Computed values

1. BaAg$_2$As$_2$ (space group I4/mmm, No. 139), at 4 gigapascals: HSE06 hybrid DFT computed band gap 0.0 eV
2. AgHgSI (space group Pmma, No. 51): DFT (PBEsol) (remark: doubtful: it relaxed to a cell whose proportions differ from the given one's by over 8%) hole mass (harmonic mean over directions) 1.127 m_e
3. C$_5$H$_3$I$_2$N (space group Fmm2, No. 42), +0.75% [100] uniaxial strain: rVV10 electron effective mass 0.86 m_e
4. Cd$_3$Zn$_2$Te$_4$Se (space group Cm, No. 8): PET-OMat-S (machine-learned potential) volume 32 Å³/atom
5. C$_8$H$_6$N$_2$O$_2$Te$_4$ (space group P$\bar{1}$, No. 2), at 8 gigapascals: rVV10 density of states within about 0.4 eV of the Fermi level 0.058 states/eV per atom
6. ThTlCuSe$_3$ (space group Cmcm, No. 63): BEEF-vdW median energy of the optical transitions 4.314 eV
7. C$_4$F$_6$ (space group R$\bar{3}$m, No. 166), +3% biaxial (0001) strain at constant perpendicular cell length: rVV10 lowest optical phonon at the zone centre (negative if imaginary) -39.03 cm⁻¹
8. AgCu$_3$Au$_3$In (space group P$\bar{6}$m2, No. 187): optPBE-vdW density of states within about 0.2 eV of the Fermi level 0.228 states/eV per atom
9. L12 ZrIr$_3$ (space group Pm$\bar{3}$m, No. 221): r2SCAN meta-GGA density of states within about 0.2 eV of the Fermi level 0.660 states/eV per atom, mean Fermi velocity 5.289 10⁵ m/s
10. PtFeP2 (space group P21/m): DFT (PBEsol) volume 13 Å³/atom
11. NiLi$_8$ (space group I4/mmm, No. 139): DFT-LDA (remark: doubtful: it includes the strain energy of another functional's geometry) formation energy 0.1 eV/atom
12. Sr$_3$Hg$_2$Sn$_2$ (space group Immm, No. 71): DFT (PBEsol) volume 31 Å³/atom
13. TiCu$_5$ (space group F$\bar{4}$3m, No. 216), +1.5% [110] uniaxial strain: EAM (force field) energy relative to the unstrained cell 1.179 meV/atom, uniaxial stress, positive in tension 1.838 GPa
14. Zr$_2$V$_2$Si$_3$ (space group C2/m, No. 12): r2SCAN meta-GGA volume 16 Å³/atom
15. Ge$_5$S$_3$Se$_6$Te (space group P3m1, No. 156): N12 density of states within about 0.4 eV of the Fermi level 0.337 states/eV per atom
16. CaAuP (space group P63/mmc): r2SCAN meta-GGA lattice constant a 4.261 Å, lattice constant c 7.951 Å, density 7.120 g/cm³, mean distance to the nearest neighbour 2.694 Å [experiment: a = 4.245, c = 7.87 Å (diffraction)]
17. Cr3Ge (space group Pm-3n), -1.5% biaxial strain in the (111) plane: DFT (PBEsol) (remark: doubtful: the average over energy may be far from the value at the Fermi level itself, and can even change the other way) density of states within about 0.2 eV of the Fermi level 0.735 states/eV per atom
18. BaFeSeO6 (space group P312), on the lattice of BaFeTeO6: r2SCAN meta-GGA elastic constant C44 32.31 GPa, largest spin moment on one atom 1.882 μB, Poisson's ratio (Hill average) 0.257, longitudinal speed of sound in a polycrystal 5.517 km/s, transverse speed of sound in a polycrystal 3.155 km/s, elastic Debye temperature 428.2 K
19. Sn$_3$Ge$_7$Pb$_2$ (space group Cm, No. 8): r2SCAN meta-GGA volume 29 Å³/atom
20. SiGe$_4$ (space group R$\bar{3}$m, No. 166), ε$_{biax}$ = -2% in the (11$\bar{2}$0) plane: r2SCAN meta-GGA computed smallest direct gap 0.447 eV [experiment: Si0.2Ge0.8 (hexagonal (lonsdaleite, 2H) random alloy, P63/mmc): band gap 0.57 eV (nanostructure, 4 K, photoluminescence)]
21. PtIn$_2$SnO$_6$ (space group R3, No. 146): DFT (PBEsol) volume 13 Å³/atom
22. MgVO$_3$ (space group Cmcm, No. 63): HSE06 hybrid DFT formation energy -2.8 eV/atom
23. ZnGa6Al (space group P4/mmm), at 10 GPa: HSE06 hybrid DFT density of states within about 0.2 eV of the Fermi level 0.313 states/eV per atom
24. SrIr$_3$In$_2$ (space group P6/mmm, No. 191): r2SCAN meta-GGA volume 20 Å³/atom